Relaxed structures from a DFT study of Pd on Ge's site in GeO2 (P42/mnm)

They can include metastable forms and reference structures, such as a clean host or a free molecule. Learned potentials proposed many of the starting structures, and made any amorphous part.

A periodic cell (Ge31O64Pd, charge -2, atomic moments summing to 1.9 μB), relaxed in r2SCAN with forces of up to 0.23 eV/Å left:
96
Lattice="0 8.8233 -5.7402 8.8233 0 -5.7402 -8.8233 0 -5.7402" pbc="T T T"
O 0.926 7.897 -15.589
O -1.365 7.46 -14.336
O 0.851 3.558 -12.924
O -0.86 5.273 -12.909
Ge -2.207 6.618 -12.917
Ge 2.209 6.614 -12.914
O -3.553 7.964 -12.909
O 0.862 7.961 -12.889
O 5.266 7.973 -12.924
O -1.356 3.065 -11.482
Ge -0.004 4.395 -11.482
O 1.352 5.747 -11.482
O -3.067 5.758 -11.482
O -5.761 7.47 -11.481
O -1.352 7.473 -11.482
O 3.077 7.472 -11.482
Ge -4.43 8.821 -11.482
O -3.554 3.554 -10.051
O -5.27 5.271 -10.051
O -0.86 5.272 -10.054
Ge 2.209 6.615 -10.05
O -3.553 7.964 -10.054
O 0.862 7.962 -10.074
Ge -2.197 2.197 -10.026
Ge 2.22 2.222 -10.048
O 0.851 3.557 -10.039
O 5.269 3.554 -10.041
O 3.553 5.271 -10.042
Ge -6.628 6.628 -10.026
Ge -2.207 6.617 -10.048
Ge 6.602 6.604 -10.048
O 5.266 7.973 -10.039
O -0.926 0.928 -9.849
Ge 0 0.001 -8.601
O -3.121 1.383 -8.585
O 1.364 1.365 -8.595
O 5.703 1.384 -8.639
O -5.751 3.074 -8.619
O -1.384 3.122 -8.585
O 3.072 3.074 -8.605
O 7.44 3.122 -8.639
Ge -4.413 4.413 -8.613
Ge 0 4.413 -8.612
Ge 4.411 4.413 -8.611
O -7.441 5.703 -8.584
O 1.382 5.704 -8.639
O -3.073 5.751 -8.619
O 5.75 5.752 -8.605
O -5.703 7.442 -8.585
O 3.119 7.442 -8.639
O -1.366 7.46 -8.628
O 0.925 7.897 -7.374
O -5.267 0.853 -7.184
O 3.552 0.861 -7.169
Ge -6.603 2.222 -7.175
Ge -2.211 2.211 -7.174
Ge 2.206 2.208 -7.176
Ge 6.627 2.197 -7.197
O -3.555 3.554 -7.182
O 0.859 3.553 -7.169
O 5.269 3.554 -7.172
O -5.27 5.271 -7.182
O -0.852 5.268 -7.184
O 3.553 5.271 -7.172
Ge -2.221 6.604 -7.175
Ge 2.195 6.628 -7.197
O -0.864 0.864 -7.15
Ge -0.001 0.001 -5.742
Ge 4.429 0.004 -5.742
O -3.078 1.353 -5.742
O 1.351 1.352 -5.742
O 5.76 1.355 -5.742
O -7.373 1.452 -5.742
O -5.721 3.105 -5.741
O -1.353 3.078 -5.742
O 3.066 3.067 -5.742
Ge -4.412 4.413 -5.742
Ge 0.003 4.43 -5.742
Ge 4.411 4.412 -5.741
O -3.104 5.721 -5.742
O 1.354 5.761 -5.741
O -1.452 7.373 -5.742
O -5.267 0.853 -4.299
O -0.863 0.864 -4.335
O 3.552 0.861 -4.314
Ge -2.21 2.211 -4.31
Ge 2.206 2.208 -4.308
O 0.859 3.553 -4.314
O -0.852 5.268 -4.299
Ge -4.412 0.001 -2.871
Ge -0.001 0.001 -2.883
Ge 4.411 0.001 -2.871
O 1.364 1.365 -2.888
Ge -0.001 4.412 -2.871
O -0.927 0.928 -1.635
Pd -0.001 0.001 -0.001

A periodic cell (Ge31O64Pd), relaxed in r2SCAN with forces of up to 0.16 eV/Å left:
96
Lattice="0 8.8233 -5.7402 8.8233 0 -5.7402 -8.8233 0 -5.7402" pbc="T T T"
O 0.876 7.944 -15.704
O -1.354 7.472 -14.342
O 0.86 3.554 -12.92
O -0.861 5.268 -12.914
Ge -2.208 6.617 -12.912
Ge 2.208 6.615 -12.913
O -3.558 7.963 -12.914
O 0.862 7.962 -12.902
O 5.269 7.964 -12.92
O -1.344 3.055 -11.482
Ge 0 4.407 -11.482
O -3.067 5.757 -11.482
O 1.349 5.754 -11.482
O 7.438 7.442 -11.481
O -5.771 7.483 -11.482
O -1.349 7.476 -11.481
O 3.069 7.475 -11.482
Ge -2.208 6.617 -10.052
Ge 2.208 6.615 -10.051
O 0.861 7.962 -10.061
O -0.877 0.881 -9.963
Ge -2.214 2.215 -10.041
Ge 2.214 2.216 -10.033
O -3.555 3.555 -10.049
O 0.858 3.554 -10.043
O 5.267 3.556 -10.048
O -5.269 5.271 -10.049
O -0.86 5.268 -10.049
O 3.555 5.27 -10.049
Ge -6.61 6.611 -10.042
Ge 6.608 6.609 -10.033
O -3.559 7.963 -10.049
O 5.268 7.964 -10.043
Ge -0.001 0.001 -8.578
O -3.073 1.355 -8.605
O 1.353 1.353 -8.602
O 5.75 1.355 -8.619
O -5.754 3.071 -8.619
O -1.356 3.075 -8.605
O 3.068 3.071 -8.604
O 7.468 3.075 -8.619
Ge -4.412 4.413 -8.612
Ge -0.001 4.412 -8.612
Ge 4.411 4.413 -8.612
O -7.47 5.751 -8.605
O -3.069 5.754 -8.619
O 1.355 5.75 -8.619
O 5.753 5.754 -8.604
O -5.751 7.471 -8.605
O -1.354 7.472 -8.622
O 3.072 7.471 -8.619
O 0.877 7.943 -7.261
O -5.269 0.862 -7.181
O -0.862 0.864 -7.162
O 3.557 0.862 -7.173
Ge -6.609 2.215 -7.19
Ge -2.21 2.21 -7.173
Ge 2.207 2.208 -7.172
Ge 6.609 2.215 -7.182
O -3.556 3.556 -7.175
O 0.859 3.558 -7.174
O 5.267 3.555 -7.175
O -5.268 5.269 -7.175
O -0.859 5.272 -7.18
O 3.555 5.27 -7.175
Ge -2.215 6.61 -7.189
Ge 2.213 6.61 -7.182
Ge -4.417 0.002 -5.742
Ge -0.001 0.002 -5.742
Ge 4.417 0 -5.741
O 1.348 1.349 -5.741
O 5.77 1.344 -5.742
O -7.44 1.383 -5.741
O -3.07 1.35 -5.742
O -5.758 3.067 -5.741
O -1.351 3.072 -5.742
O 3.066 3.068 -5.742
Ge -4.412 4.413 -5.742
Ge -0.002 4.418 -5.741
Ge 4.411 4.412 -5.741
O -3.066 5.758 -5.741
O 1.343 5.769 -5.742
O -5.269 0.862 -4.303
O -0.862 0.863 -4.321
O 3.557 0.862 -4.309
Ge -2.209 2.21 -4.311
Ge 2.207 2.209 -4.31
O 0.859 3.558 -4.309
O -0.86 5.271 -4.303
Ge -4.412 0.001 -2.871
Ge -0.001 0.001 -2.903
Ge 4.411 0.001 -2.871
O 1.353 1.353 -2.882
Ge -0.001 4.413 -2.871
O -0.88 0.882 -1.52
Pd -0.001 0.003 -0.004

A periodic cell (Ge31O64Pd, charge +2), relaxed in r2SCAN with forces of up to 0.34 eV/Å left:
96
Lattice="0 8.8233 -5.7402 8.8233 0 -5.7402 -8.8233 0 -5.7402" pbc="T T T"
O 1.146 8.339 -15.837
O 1.313 5.837 -14.41
O -1.282 7.473 -14.398
O 0.875 3.507 -12.919
O -0.84 5.259 -12.93
Ge -2.179 6.635 -12.932
Ge 2.189 6.635 -12.933
O 5.245 7.946 -12.928
O -3.535 7.992 -12.928
O 0.854 8.004 -12.936
O -1.327 3.031 -11.489
O 2.956 2.954 -11.471
Ge 0.002 4.397 -11.486
Ge 4.396 4.429 -11.48
O -3.046 5.765 -11.507
O 1.335 5.753 -11.503
O 7.322 7.431 -11.527
O -5.715 7.461 -11.496
O -1.327 7.471 -11.498
O 3.056 7.464 -11.495
Ge 4.402 8.821 -11.485
Pd 8.669 8.759 -11.529
O 0.852 3.483 -10.059
O 5.225 3.549 -10.053
O -3.525 3.57 -10.062
O -5.223 5.234 -10.062
O -0.852 5.243 -10.056
O 3.519 5.244 -10.058
Ge -6.464 6.533 -10.068
Ge -2.193 6.61 -10.075
Ge 2.193 6.613 -10.061
O 0.866 7.967 -10.068
O -0.934 0.86 -9.967
Ge -2.241 2.221 -10.043
Ge 6.566 6.602 -10.048
O -3.545 7.956 -10.049
O 5.252 7.963 -10.041
Ge 2.264 2.239 -9.907
O -5.714 3.093 -8.695
Ge -0.02 8.809 -8.666
O -3.11 1.374 -8.598
O 5.76 1.363 -8.611
O -1.359 3.06 -8.597
Ge -4.372 4.413 -8.618
Ge -0.004 4.399 -8.608
Ge 4.415 4.44 -8.61
O -3.075 5.74 -8.643
O 1.348 5.74 -8.627
O 5.754 5.777 -8.605
O -5.747 7.471 -8.63
O -1.364 7.455 -8.64
O 3.059 7.466 -8.619
Ge 4.395 8.821 -8.614
Ge -0.069 0.123 -8.52
O 1.321 1.412 -8.521
O 3.081 3.103 -8.546
Ge -6.508 2.299 -7.315
O 0.838 7.941 -7.27
O -5.327 0.853 -7.155
O 3.546 0.86 -7.171
Ge -2.239 2.228 -7.164
Ge 6.592 2.23 -7.182
O -3.608 3.535 -7.161
O 5.283 3.573 -7.19
O -5.319 5.227 -7.193
O -0.873 5.274 -7.188
O 3.55 5.272 -7.168
Ge -2.253 6.58 -7.227
Ge 2.207 6.609 -7.191
O -0.913 0.883 -7.116
Ge 2.218 2.23 -7.123
O 0.871 3.592 -7.15
Ge 4.449 4.407 -5.764
O -3.101 5.742 -5.757
Ge -4.386 0.006 -5.729
Ge -0.002 0.003 -5.733
O 5.754 1.347 -5.746
O -3.084 1.365 -5.736
O 1.33 1.359 -5.732
O -1.372 3.086 -5.738
O 3.085 3.071 -5.727
Ge -0.026 4.432 -5.744
O 1.31 5.851 -5.711
O -7.299 0.695 -5.2
O -5.198 0.907 -4.259
O -0.864 0.869 -4.323
O 3.534 0.851 -4.309
Ge -2.217 2.219 -4.307
Ge 2.196 2.201 -4.333
O 0.869 3.583 -4.314
O -0.888 5.28 -4.318
Ge -4.382 0.007 -2.859
O 1.351 1.366 -2.865
O -1.351 3.076 -2.881
Ge -0.016 4.417 -2.894
O -0.929 0.857 -1.549

A periodic cell (Ge31O64Pd, charge -3, atomic moments summing to 2.9 μB), relaxed in r2SCAN with forces of up to 0.29 eV/Å left:
96
Lattice="0 8.8233 -5.7402 8.8233 0 -5.7402 -8.8233 0 -5.7402" pbc="T T T"
O 0.928 7.896 -15.59
O -1.362 7.463 -14.338
O 0.853 3.553 -12.925
O -0.862 5.274 -12.91
Ge -2.206 6.618 -12.918
Ge 2.209 6.615 -12.913
O -3.551 7.963 -12.91
O 0.864 7.959 -12.89
O 5.271 7.97 -12.925
O -1.352 3.065 -11.482
Ge -0.003 4.394 -11.482
O 1.35 5.744 -11.482
O -3.068 5.756 -11.482
O -5.76 7.473 -11.481
O -1.349 7.476 -11.482
O 3.079 7.474 -11.482
Ge -4.431 8.822 -11.482
O -0.862 5.274 -10.054
Ge 2.209 6.615 -10.051
O -3.551 7.963 -10.053
O 0.864 7.96 -10.073
Ge -2.197 2.198 -10.026
Ge 2.219 2.221 -10.048
O -3.552 3.552 -10.05
O 0.853 3.553 -10.039
O 5.27 3.553 -10.044
O -5.273 5.274 -10.05
O 3.552 5.272 -10.044
Ge -6.627 6.627 -10.026
Ge -2.206 6.618 -10.047
Ge 6.603 6.604 -10.049
O 5.27 7.97 -10.039
O -0.928 0.93 -9.849
Ge 0 0.001 -8.602
O -3.123 1.381 -8.584
O 1.361 1.362 -8.597
O 5.7 1.382 -8.639
O -5.75 3.075 -8.617
O -1.382 3.124 -8.584
O 3.074 3.076 -8.607
O 7.442 3.124 -8.638
Ge -4.412 4.413 -8.611
Ge 0 4.413 -8.611
Ge 4.411 4.413 -8.612
O -7.443 5.702 -8.584
O 1.381 5.702 -8.639
O -3.075 5.75 -8.617
O 5.748 5.75 -8.607
O -5.701 7.443 -8.584
O 3.122 7.444 -8.639
O -1.362 7.463 -8.626
O 0.927 7.896 -7.373
O -5.271 0.856 -7.185
O -0.865 0.866 -7.15
O 3.55 0.863 -7.17
Ge -6.604 2.221 -7.176
Ge -2.211 2.211 -7.173
Ge 2.205 2.207 -7.177
Ge 6.626 2.198 -7.196
O -3.553 3.553 -7.179
O 0.861 3.551 -7.17
O 5.272 3.552 -7.174
O -5.272 5.272 -7.179
O -0.855 5.272 -7.185
O 3.551 5.274 -7.173
Ge -2.22 6.604 -7.175
Ge 2.196 6.627 -7.197
Ge -0.001 0.001 -5.742
Ge 4.43 0.004 -5.742
O 1.348 1.349 -5.742
O -3.081 1.351 -5.742
O 5.759 1.352 -5.741
O -7.371 1.454 -5.742
O -5.718 3.107 -5.742
O -1.351 3.082 -5.742
O 3.067 3.069 -5.742
Ge -4.412 4.413 -5.742
Ge 0.002 4.431 -5.742
Ge 4.411 4.412 -5.741
O -3.107 5.718 -5.742
O 1.351 5.76 -5.741
O -1.453 7.372 -5.742
O -5.272 0.855 -4.298
O -0.865 0.866 -4.333
O 3.55 0.863 -4.314
Ge -2.21 2.211 -4.31
Ge 2.205 2.207 -4.307
O 0.861 3.551 -4.313
O -0.855 5.272 -4.298
Ge -4.412 0.001 -2.871
Ge -0.001 0.001 -2.881
Ge 4.411 0.001 -2.871
O 1.361 1.362 -2.886
Ge -0.001 4.412 -2.872
O -0.929 0.929 -1.633
Pd -0.001 0.001 -0.001

A periodic cell (Ge31O64Pd, charge -3, atomic moments summing to 1 μB), relaxed in r2SCAN with forces of up to 0.20 eV/Å left:
96
Lattice="0 8.8233 -5.7402 8.8233 0 -5.7402 -8.8233 0 -5.7402" pbc="T T T"
O 0.927 7.896 -15.59
O -1.362 7.464 -14.335
O 0.854 3.556 -12.925
O -0.862 5.275 -12.91
Ge -2.206 6.618 -12.917
Ge 2.209 6.614 -12.914
O -3.55 7.963 -12.909
O 0.864 7.959 -12.891
O 5.268 7.969 -12.925
O -1.352 3.066 -11.482
Ge -0.003 4.395 -11.482
O 1.349 5.745 -11.482
O -3.069 5.756 -11.482
O -5.76 7.473 -11.481
O -1.349 7.476 -11.482
O 3.079 7.475 -11.482
Ge -4.43 8.822 -11.482
O -3.551 3.552 -10.051
O -5.273 5.274 -10.051
O -0.862 5.275 -10.054
Ge 2.209 6.615 -10.05
O -3.55 7.963 -10.054
O 0.864 7.96 -10.072
Ge -2.197 2.197 -10.027
Ge 2.218 2.22 -10.048
O 0.854 3.556 -10.039
O 5.271 3.553 -10.043
O 3.551 5.273 -10.042
Ge -6.628 6.628 -10.026
Ge -2.207 6.618 -10.047
Ge 6.604 6.606 -10.048
O 5.267 7.969 -10.038
O -0.927 0.929 -9.85
Ge 0 0.001 -8.602
O -3.122 1.381 -8.587
O 1.361 1.362 -8.595
O 5.701 1.382 -8.637
O -5.75 3.075 -8.618
O -1.381 3.123 -8.586
O 3.073 3.075 -8.606
O 7.442 3.123 -8.637
Ge -4.412 4.413 -8.612
Ge 0 4.413 -8.611
Ge 4.411 4.413 -8.611
O -7.443 5.702 -8.586
O 1.38 5.703 -8.637
O -3.075 5.75 -8.618
O 5.749 5.75 -8.606
O -5.702 7.444 -8.586
O 3.12 7.444 -8.637
O -1.362 7.463 -8.629
O 0.926 7.896 -7.373
O -5.269 0.856 -7.185
O -0.865 0.866 -7.151
O 3.549 0.863 -7.169
Ge -6.605 2.22 -7.176
Ge -2.211 2.211 -7.174
Ge 2.205 2.207 -7.177
Ge 6.627 2.197 -7.196
O -3.552 3.552 -7.181
O 0.861 3.551 -7.169
O 5.272 3.552 -7.173
O -5.272 5.273 -7.181
O -0.855 5.27 -7.185
O 3.55 5.274 -7.172
Ge -2.219 6.605 -7.175
Ge 2.195 6.628 -7.196
Ge -0.001 0.001 -5.742
Ge 4.429 0.004 -5.742
O 1.348 1.349 -5.742
O -7.376 1.449 -5.742
O -3.08 1.351 -5.742
O 5.759 1.353 -5.742
O -5.72 3.105 -5.741
O -1.35 3.081 -5.742
O 3.068 3.069 -5.742
Ge -4.412 4.413 -5.742
Ge 0.002 4.43 -5.741
Ge 4.411 4.412 -5.741
O -3.105 5.72 -5.742
O 1.351 5.76 -5.741
O -1.448 7.377 -5.741
O -5.269 0.856 -4.298
O -0.865 0.866 -4.333
O 3.549 0.863 -4.314
Ge -2.211 2.211 -4.31
Ge 2.206 2.207 -4.307
O 0.861 3.55 -4.314
O -0.856 5.27 -4.298
Ge -4.412 0.001 -2.871
Ge -0.001 0.001 -2.882
Ge 4.411 0.001 -2.871
O 1.361 1.362 -2.888
Ge -0.001 4.412 -2.871
O -0.928 0.929 -1.633
Pd -0.001 0.001 -0.001

A periodic cell (Ge31O64Pd, charge -1, atomic moments summing to 1 μB), relaxed in r2SCAN with forces of up to 0.28 eV/Å left:
96
Lattice="0 8.8233 -5.7402 8.8233 0 -5.7402 -8.8233 0 -5.7402" pbc="T T T"
O 0.889 7.938 -15.686
O -1.358 7.469 -14.348
O 0.866 3.573 -12.926
O -0.86 5.274 -12.914
Ge -2.202 6.623 -12.919
Ge 2.211 6.617 -12.919
O -3.553 7.964 -12.914
O 0.862 7.965 -12.905
O 5.255 7.962 -12.927
O -1.344 3.062 -11.484
Ge 0.003 4.408 -11.484
O -3.062 5.762 -11.484
O 1.351 5.759 -11.484
O -5.766 7.484 -11.484
O -1.347 7.48 -11.484
O 3.069 7.479 -11.485
O -3.551 3.555 -10.054
O -5.269 5.277 -10.054
O -0.86 5.274 -10.054
Ge 2.212 6.618 -10.05
O -3.554 7.965 -10.054
O 0.863 7.965 -10.065
Ge -2.2 2.206 -10.04
Ge 2.231 2.234 -10.047
O 0.865 3.572 -10.041
O 5.274 3.554 -10.037
O 3.554 5.277 -10.038
Ge -6.621 6.626 -10.042
Ge -2.203 6.623 -10.049
Ge 6.595 6.596 -10.046
O 5.254 7.961 -10.041
O -0.887 0.898 -9.942
Ge 0 0.005 -8.595
O -3.079 1.361 -8.604
O 1.363 1.363 -8.607
O 5.746 1.36 -8.622
O -5.75 3.078 -8.625
O -1.357 3.087 -8.604
O 3.074 3.078 -8.604
O 7.467 3.085 -8.622
Ge -4.41 4.416 -8.617
Ge 0.001 4.416 -8.614
Ge 4.413 4.416 -8.611
O -7.465 5.747 -8.606
O 1.36 5.744 -8.624
O -3.071 5.753 -8.624
O 5.753 5.753 -8.603
O -5.743 7.471 -8.606
O -1.359 7.469 -8.621
O 3.082 7.471 -8.623
O 0.89 7.933 -7.285
O -5.251 0.87 -7.187
O -0.86 0.867 -7.163
O 3.558 0.867 -7.174
Ge -6.591 2.235 -7.181
Ge -2.209 2.214 -7.178
Ge 2.206 2.208 -7.178
Ge 6.623 2.205 -7.185
O -3.551 3.554 -7.19
O 0.863 3.558 -7.175
O 5.272 3.555 -7.174
O -5.271 5.277 -7.19
O -0.862 5.259 -7.186
O 3.555 5.276 -7.174
Ge -2.228 6.596 -7.181
Ge 2.203 6.625 -7.187
Pd -8.821 0.005 -5.743
Ge -4.418 0.006 -5.745
Ge 0.001 0.004 -5.744
Ge 4.421 0.002 -5.744
O 5.769 1.347 -5.743
O -3.066 1.352 -5.744
O 1.35 1.351 -5.744
O -7.361 1.461 -5.744
O -5.714 3.113 -5.744
O -1.348 3.072 -5.744
O 3.066 3.07 -5.744
Ge -4.41 4.416 -5.744
Ge 0 4.423 -5.744
Ge 4.413 4.416 -5.744
O -3.106 5.718 -5.744
O 1.347 5.769 -5.744
O -1.459 7.37 -5.744
O -5.251 0.87 -4.301
O -0.859 0.866 -4.323
O 3.557 0.867 -4.313
Ge -2.208 2.214 -4.31
Ge 2.206 2.208 -4.311
O 0.862 3.558 -4.313
O -0.862 5.258 -4.301
Ge -4.41 0.004 -2.874
Ge 0.003 0.003 -2.891
Ge 4.413 0.004 -2.873
O 1.362 1.363 -2.88
Ge 0.001 4.415 -2.873
O -0.886 0.894 -1.541

A periodic cell (Ge77O156Pd), relaxed in r2SCAN with forces of up to 0.26 eV/Å left:
234
Lattice="0 13.235 2.8701 -13.235 0 2.8701 8.8233 4.4117 11.4803" pbc="T T T"
O -5.268 0.859 1.434
Ge -2.212 2.213 1.44
O -0.859 5.268 1.434
O -0.876 0.878 1.514
O -7.475 1.348 2.869
O -11.855 1.379 2.869
O -3.075 1.354 2.877
O 1.353 1.352 2.879
O -10.166 3.069 2.87
O -5.759 3.065 2.869
O -1.355 3.074 2.877
Ge -8.822 4.413 2.87
Ge -4.413 4.413 2.87
Ge -0.001 4.413 2.873
O -7.476 5.759 2.87
O -3.064 5.759 2.869
O 1.347 5.761 2.871
O -5.759 7.476 2.87
O -1.348 7.476 2.869
Ge -4.414 8.821 2.87
Ge -0.003 8.827 2.87
O -3.069 10.165 2.87
O -1.381 11.856 2.869
Pd 0 13.233 2.875
O -9.678 0.861 4.31
Ge -11.02 2.214 4.317
Ge -6.618 2.206 4.304
Ge -2.208 2.207 4.309
Ge 2.208 2.207 4.308
O -12.374 3.557 4.311
O -7.964 3.555 4.306
O -3.555 3.555 4.304
O 0.859 3.555 4.308
O -9.681 5.272 4.306
O -5.272 5.272 4.302
O -0.858 5.273 4.306
Ge -11.03 6.618 4.306
Ge -6.618 6.618 4.304
Ge -2.205 6.618 4.304
Ge 2.205 6.619 4.306
O -7.965 7.964 4.305
O -3.555 7.964 4.306
O 0.859 7.967 4.304
O -9.68 9.68 4.308
O -5.272 9.681 4.306
O -0.861 9.678 4.31
Ge -6.618 11.029 4.306
Ge -2.215 11.021 4.317
O -3.558 12.374 4.311
O 0.876 12.358 4.385
O -10.165 3.071 5.746
O -5.76 3.065 5.738
O -1.349 3.066 5.742
O 3.065 3.065 5.741
Ge -8.821 4.415 5.741
Ge -4.412 4.413 5.734
Ge 0 4.413 5.74
O -7.476 5.761 5.739
O -3.065 5.76 5.737
O 1.347 5.761 5.74
O -10.171 7.477 5.741
O -5.761 7.476 5.739
O -1.348 7.476 5.74
O 3.064 7.477 5.74
Ge -8.821 8.82 5.741
Ge -4.415 8.82 5.741
Ge 0 8.822 5.742
O -11.893 10.18 5.74
O -7.477 10.17 5.741
O -3.07 10.165 5.746
O 1.355 10.16 5.747
O -10.181 11.894 5.74
O -5.761 11.888 5.742
O -1.354 11.883 5.749
Ge -8.826 13.238 5.74
Ge -4.414 13.236 5.743
Ge 0 13.235 5.774
Ge -6.618 2.206 7.173
Ge -2.206 2.206 7.175
O -7.964 3.555 7.175
O -3.553 3.553 7.166
O 0.86 3.554 7.175
O 5.268 3.553 7.172
O -9.681 5.273 7.175
O -5.271 5.271 7.166
O -0.857 5.271 7.175
O 3.552 5.27 7.174
Ge -6.618 6.617 7.174
Ge -2.206 6.618 7.172
Ge 2.206 6.618 7.175
O -7.965 7.964 7.176
O -3.555 7.964 7.175
O 0.858 7.963 7.177
O -9.68 9.68 7.174
O -5.272 9.681 7.175
O -0.858 9.68 7.178
O 3.554 9.681 7.177
Ge -11.023 11.022 7.179
Ge -6.619 11.03 7.176
Ge -2.206 11.028 7.179
Ge 2.207 11.028 7.179
O -7.968 12.376 7.174
O -3.556 12.376 7.179
O 0.859 12.376 7.197
O -5.273 14.093 7.177
O -0.859 14.094 7.196
O -5.76 3.063 8.606
O -1.345 3.063 8.608
O 3.064 3.064 8.61
Ge -8.823 4.413 8.609
Ge -4.411 4.412 8.594
Ge 0.001 4.411 8.609
Ge 4.41 4.412 8.608
O -7.478 5.762 8.608
O -3.063 5.76 8.605
O 1.349 5.758 8.61
O 5.75 5.766 8.604
O -5.761 7.478 8.607
O -1.347 7.476 8.609
O 3.066 7.476 8.61
Ge -8.823 8.823 8.611
Ge -4.413 8.824 8.609
Ge 0.001 8.823 8.611
Ge 4.411 8.824 8.609
O -7.477 10.171 8.61
O -3.064 10.171 8.611
O 1.35 10.168 8.613
O -10.161 11.881 8.617
O -5.761 11.888 8.611
O -1.349 11.887 8.616
O 3.066 11.885 8.613
Ge -8.822 13.235 8.612
Ge -4.413 13.235 8.612
Ge 0 13.235 8.627
Ge 4.412 13.233 8.611
O -7.476 14.583 8.61
O -3.066 14.584 8.612
O 1.348 14.583 8.615
O -3.552 3.552 10.023
O 0.861 3.554 10.044
O -5.271 5.271 10.023
O -0.856 5.271 10.042
O 3.556 5.271 10.047
Ge -6.618 6.619 10.042
Ge -2.205 6.618 10.042
Ge 2.207 6.617 10.045
Ge 6.612 6.624 10.042
O -7.965 7.965 10.044
O -3.553 7.966 10.042
O 0.861 7.965 10.045
O 5.269 7.966 10.047
O -5.27 9.684 10.044
O -0.857 9.683 10.046
O 3.553 9.682 10.045
Ge -6.617 11.029 10.045
Ge -2.206 11.029 10.048
Ge 2.206 11.029 10.047
O -7.963 12.376 10.047
O -3.554 12.376 10.046
O 5.27 12.374 10.045
O -9.68 14.093 10.048
O -5.271 14.093 10.046
O 3.552 14.091 10.046
Ge 2.206 15.441 10.048
O 0.86 12.375 10.055
O -0.858 14.094 10.054
Ge -4.412 4.411 11.445
Ge 0.002 4.411 11.477
Ge 4.415 4.408 11.481
O -3.058 5.764 11.472
O 1.349 5.758 11.479
O 5.769 5.752 11.481
O -5.766 7.486 11.474
O -1.341 7.482 11.474
O 3.066 7.476 11.48
O 7.482 7.466 11.481
Ge -4.412 8.825 11.478
Ge 0.004 8.826 11.48
Ge 4.409 8.826 11.48
O -7.476 10.169 11.48
O -3.064 10.171 11.481
O 1.35 10.171 11.482
O 5.759 10.169 11.48
O -5.759 11.886 11.48
O -1.347 11.887 11.483
O 3.064 11.886 11.482
Ge -4.412 13.234 11.48
Ge 0.001 13.234 11.486
Ge 4.409 13.231 11.48
O -7.476 14.582 11.48
O -3.063 14.581 11.479
O 1.348 14.582 11.482
O 5.753 14.576 11.475
O -5.286 5.287 12.837
O -0.853 5.273 12.91
Ge -2.196 6.626 12.903
Ge 2.206 6.617 12.914
O -3.551 7.968 12.911
O 0.86 7.966 12.915
O 5.268 7.967 12.913
O -5.271 9.679 12.917
O -0.857 9.683 12.915
O 3.553 9.683 12.916
Ge -6.617 11.028 12.915
Ge -2.206 11.028 12.917
Ge 2.206 11.029 12.916
Ge 6.618 11.029 12.914
O -3.554 12.374 12.914
O 0.86 12.375 12.919
O 5.269 12.375 12.915
O -5.271 14.091 12.913
O -0.857 14.092 12.917
O 3.552 14.092 12.915
O 7.963 14.09 12.91
Ge -6.619 15.44 12.912
Ge -2.204 15.439 12.912
Ge 2.206 15.441 12.916
Ge 6.608 15.432 12.903
O 5.266 16.785 12.911
O -5.758 11.886 14.349
Ge -4.411 13.234 14.348
O -3.057 14.572 14.344
O -5.765 16.294 14.342
O -1.337 16.292 14.344
Ge -4.409 8.82 14.351
O -3.064 10.171 14.352
O -1.348 11.887 14.352
Ge 0.001 13.234 14.351
O 1.347 14.582 14.352
O 3.063 16.298 14.352
O -3.538 16.771 15.707
O -3.552 12.378 15.787
Ge -2.2 15.434 15.78
O 0.856 16.787 15.787
